DFT results

We ran HSE06 on hafnium zirconium oxide (Hf2ZrO6) (No. 29) and found that its calculated minimum vertical gap between the valence and conduction bands is 5.91 eV and its calculated Eg (with SOC) is 5.69 eV.
We ran r2SCAN on NaLa2OsO6 (P21/c) and found that its calculated minimum vertical gap between the valence and conduction bands is 1.36 eV.
When AlB2P3 (Cc) is calculated with HSE06, the calculated minimum vertical gap between the valence and conduction bands is 2.04 eV.
When Nd2Te3O12 (No. 164) is calculated with HSE06 (remark: 4f levels left out), the calculated minimum vertical gap between the valence and conduction bands is 4.28 eV.
When thallium titanium sulfide (Tl4TiS4) (No. 215) is calculated with HSE06, the calculated minimum vertical gap between the valence and conduction bands is 2.29 eV.
When GeO2 (No. 141) is calculated with HSE06, the calculated minimum vertical gap between the valence and conduction bands is 5.16 eV and the calculated Eg (with SOC) is 4.48 eV. When GeO2 (rutile, P42/mnm) is measured, the band gap is 4.68 eV (10 K, optical absorption) and the band gap is 4.68 eV.
When stishovite (SiO2) (No. 136) is calculated with r2SCAN+rVV10, the calculated minimum vertical gap between the valence and conduction bands is 6.56 eV. Measurements on SiO2 (P42/mnm) find an optical gap of 8.75 eV (single crystal, 290 K, optical absorption threshold).
When RbIrO3 (P63/mmc) is calculated with HSE06, the calculated minimum vertical gap between the valence and conduction bands is 1.36 eV.